Experimentally, VPt2 (Immm) has a formation enthalpy of -111.6 kJ/mol (direct synthesis calorimetry at 1473 K). We ran PET-OMat-S (machine-learned potential) on MoPt2-type VPt2 (Immm) and found that its E_f is -0.56 eV atom⁻¹.
When Hg4Te3Se (P-43m) is calculated with r2SCAN, the E_f is -0.20 eV atom⁻¹.
When Ru2Pt (Immm) is calculated with r2SCAN+D3(BJ)-ATM (remark: doubtful: it includes the strain energy of another functional's geometry), the E_f is 0.02 eV atom⁻¹.
We ran PBE on ScSbSe2Te (R3m) (remark: doubtful: it includes the strain energy of another functional's geometry) and found that its E_f is -0.84 eV atom⁻¹.